Simulation summary

DFT-PBEsol predicts that FeCoNi (space group #156) (+1.5% biaxial strain in the (0001) plane) has a net magnetization of 1.65 Bohr magnetons per atom. Experimentally, unstrained Fe0.333Co0.333Ni0.333 (alloy, Fm-3m) has a saturation moment per atom of 1.702 μB (5 K, SQUID magnetometry).
DFT-PBEsol predicts that HfNb2TiO8 (space group #35) has a net magnetization of 0.13 Bohr magnetons per atom.
DFT-PBE predicts that CrNbO4 (space group #65) (spins alternating (001) planes) has a net magnetization of 0.00 Bohr magnetons per atom.
DFT-r2SCAN gives RuCoSi2 (space group #4) a net magnetization of 0.25 Bohr magnetons per atom.